compound & symmetry & system & functional & remark & result & experimental value \\
\hline
BiScSe2Te & R3m & - & PBE+D3(BJ) & - & volume 27 Å³/atom & - \\
Ti4CN3 & Cmmm & - & r2SCAN meta-GGA & - & density of states within about 0.2 eV of the Fermi energy 0.364 states/eV per atom & - \\
AlSc$_{2}$YN$_{4}$ & #8 & (100) in-plane biaxial strain of +1.5% & r2SCAN meta-GGA & - & volume 12 Å³/atom & - \\
B2 ZnLa & - & - & r2SCAN meta-GGA & - & density of states within about 0.2 eV of the Fermi energy 0.997 states/eV per atom; average electron speed at the Fermi level 4.170 10⁵ m/s & - \\
WO$_{3}$ & #113 & (001) in-plane biaxial strain of -2% & DFT (PBE) & doubtful & electron band mass 0.26 m0 & unstrained WO3 (P21/c): electron mass = 0.9 m_e (298 K, approximate value) \\
InMo$_{4}$Se$_{8}$ & #216 & +3% strain applied along the [110] axis & DFT (PBE) & doubtful: the cells may differ in a second way, such as a distortion that only some of them made, so their differences needn't come from the stated change & largest local spin magnetic moment μ$_{spin}$ 0.138 μB & - \\
CdIn2Se4 & I-4m2 & - & PBE+D3(BJ) & - & Fermi-level density of states 0.364 states/eV per atom; ΔE (vs. I-42m phase) 176.0 meV per atom & - \\
Ni$_{2}$CoFeB$_{4}$ & #6 & - & DFT-LDA & - & formation energy -0.4 eV atom⁻¹ & - \\
SiP$_{2}$O$_{7}$ & #176 & P63/m symmetry prior to optimization & MACE-MPA-0+D3(BJ) (machine-learned potential) & - & volume 12 Å³/atom & SiP2O7 (P21/c): volume = 10.88 Å³/atom (diffraction) \\
SnGeSi6 & Amm2 & +1.6% uniaxial strain along [010] & DFT (PBE) & doubtful: the gap is so narrow that the bands may be crossed or inverted & calculated smallest valence-to-conduction band gap at the same k-point 0.319 eV & - \\
cubic PbF$_{2}$ & - & (001) in-plane biaxial strain of -2.4% & WC+SOC & - & electron band mass 0.75 m0 & - \\
K6NbPSe8 & R3 & - & r2SCAN meta-GGA & - & ρ$_{calc}$ 3.232 g/cm³; average nearest-neighbor distance 2.678 Å; a-axis length 11.62 Å; unit-cell edge length c 13.04 Å; mean distance between the phosphorus site and the 4 closest atoms 2.228 Å & - \\